formula  space group  case  theory  remark  result  measured
CaTlO6Br  P312, no. 149  -  HSE06  -  calculated direct band gap 2.579 eV  -
In2S3  R-3c  -  GW (G₀W₀@r²SCAN)  -  calculated direct band gap 1.635 eV  In2S3 (β, tetragonal, spinel type, I41/amd): smallest direct gap = 2.03 eV
TiTaAlC  P63mc  -  PBEsol+DMFT  -  largest screened d-shell local moment in the paramagnetic phase 0.088 μ_B; instantaneous d-shell moment (maximum over sites) 1.553 μ_B; quasiparticle mass enhancement 1.062  -
Sc3Bi2  R-3m, no. 166  -  PET-OMAD-S (machine-learned potential)  -  lowest zone-centre optic mode frequency (negative when imaginary) 56.26 cm-1  -
RbMg4Bi3  P4/mmm  -  r²SCAN  without LO-TO splitting  highest phonon wavenumber at q = 0 (without LO–TO splitting) 262 cm-1  -
AlBNP  Pmm2, no. 25  -3% biaxial strain in (010), no Poisson relaxation  GGA-PBEsol  without LO-TO splitting  highest phonon wavenumber at q = 0 (without LO–TO splitting) 864 cm-1  -
CaMg3O4  Cmmm, no. 65  -  vdW-DF-cx  -  ΔE_f -2.93 eV atom⁻¹  -
MgAu2SnSe3Te  Cm  -  r²SCAN  -  D_calc 6.593 g cm⁻³; mean nearest-neighbor separation 2.543 angstrom; lattice parameter a 8.688 angstrom; b 8.531 angstrom; length of lattice vector c 7.500 angstrom; cell angle beta (conventional cell) 125.2 °  -
Be2STe  I-42d, no. 122  -  PBEsol+D3  -  calculated direct band gap 4.086 eV  -
SrMgCu2Zn2  P-3m1  -  GGA-PBEsol  without LO-TO splitting  highest phonon wavenumber at q = 0 (without LO–TO splitting) 256 cm-1  -
InGa2N3  Imm2, no. 44  -  HSE06  -  calculated E_g 1.90 eV  -
Cu2CdSiS4  Pmn2_1, no. 31  pressurized to 10 GPa  HSE06  -  mean atomic volume 17.5 Å³ per atom  Cu2CdSiS4 (Pmn21) at ambient pressure: volume = 19.24 Å³/atom (diffraction)
Ca3BeN2O  P4/mmm, no. 123  -  LDA  doubtful: it includes the strain energy of another functional's geometry  ΔE_f -1.80 eV atom⁻¹  -
MgCd3Te4  P-4m2, no. 115  -  r²SCAN  -  mean atomic volume 34.9 Å³ per atom  -
Ti2Se3  R-3c, no. 167  (0001) plane strained biaxially by +0.5%  HSE06  doubtful  calculated direct band gap 0.963 eV  -
In4NP3  R3m  +3% biaxial strain in the (0001) plane  PET-OMAD-S (machine-learned potential)  -  lowest zone-centre optic mode frequency (negative when imaginary) 42.46 cm-1  -
NiSbAs  P2_1/c, no. 14  -  PBEsol+DMFT  -  largest screened d-shell local moment in the paramagnetic phase 0.054 μ_B; instantaneous d-shell moment (maximum over sites) 1.003 μ_B; quasiparticle mass enhancement 1.102  -
Cs2LiSbBr6  Fm-3m, no. 225  -  HSE06  -  calculated direct band gap 3.465 eV  -
Ca2PtSe  P4/mmm  -  TM  -  mean atomic volume 25.0 Å³ per atom  -
Pd2Sn3  P-3m1, no. 164  -  GGA-PBEsol  without LO-TO splitting  highest phonon wavenumber at q = 0 (without LO–TO splitting) 143 cm-1  -
La2OS2  Ibam, no. 72  -  TM  -  mean atomic volume 22.1 Å³ per atom  -
In2Ga2AlSb5  R3m, no. 160  -  HSE06  -  calculated E_g 0.35 eV  -
Au2Ag3  C2/m, no. 12  -  GGA-PBEsol  without LO-TO splitting  highest phonon wavenumber at q = 0 (without LO–TO splitting) 158 cm-1  -
Fe6SnSi  P4/mmm, no. 123  -  GGA-PBEsol  -  ΔE_f -0.14 eV atom⁻¹  -
Ca2HgZnSe4  R3m, no. 160  -  GGA-PBEsol  without LO-TO splitting  highest phonon wavenumber at q = 0 (without LO–TO splitting) 261 cm-1  -
Ba3Ca2As4  C2/m  -  r²SCAN  -  D_calc 4.441 g cm⁻³; mean nearest-neighbor separation 2.924 angstrom; lattice parameter a 17.44 angstrom; b 4.934 angstrom; length of lattice vector c 7.282 angstrom; cell angle beta (conventional cell) 109.1 °  -
Pb2CdSSe2  P-3m1, no. 164  -  r²SCAN+rVV10  -  hole eff. mass (directional harmonic avg.) 0.367 mₑ  -
Nb2W2CN3  Pmm2  -  HSE06  -  ΔE_f -0.54 eV atom⁻¹  -
KLi2As  R-3m, no. 166  lattice parameters set to KLi2P values  HSE06  -  calculated direct band gap 1.034 eV  -
RhB2  Pmmn, no. 59  -  r²SCAN+D3(BJ)+SOC  -  density of electronic states g(E) within roughly 0.2 eV on either side of the Fermi level 0.446 states/eV per atom  -
Al4NSb3  I-42m, no. 121  uniaxial [110] strain of +4.5%  r²SCAN+SOC  -  mean atomic volume 23.3 Å³ per atom  -
RhPSe  P2_13, no. 198  -  GAM  -  calculated E_g 0.91 eV  -